crystal  symmetry  system  theory  result  measured
LuInGa₂O₆  P3̄m1  (0001) plane strained biaxially by -2%  DFT (PBEsol)  energy relative to the unstrained cell 8.616 meV/atom; mean in-plane stress, positive in tension -6.029 GPa  -
CuGaBTe₄  I4̄  uniaxial strain ∥ [001]: -3%  AM05  volume 25.6 Å³ per atom  -
AgInTe₂  P4̄m2  at 1 GPa  DFT (PBE)  lowest optical phonon at the zone centre (negative if imaginary) 29.17 cm⁻¹  -
LiCrTe₂  P3̄m1  -  vdW-DF-cx  largest spin moment on one atom 3.025 μB  ordered moment 3.09 μB (for Cr, 1.8 K, neutron powder diffraction)